DFT results

According to PBEsol, the lutetium aluminum hydride LuAlH6 in R-3m (under 6 GPa) has a cell volume per atom of 7.3 Å3/atom.
According to r2SCAN+D3(BJ), Mo3S4Se2 in Cm ((001) biaxial strain, ε = +1.5%) has a cell volume per atom of 19.0 Å3/atom.
According to HSE06+D3, C52H32N6 in P-1 (under 0.5 GPa) has a cell volume per atom of 9.9 Å3/atom. As measured, C52H32N6 (P-1) at ambient pressure has a volume of 10.63 Å³/atom (295 K, diffraction).
At the SevenNet-l3i5 (machine-learned potential) level, the calcium lead tin oxide CaPbSn2O6 in P4/mmm shows a cell volume per atom of 13.7 Å3/atom.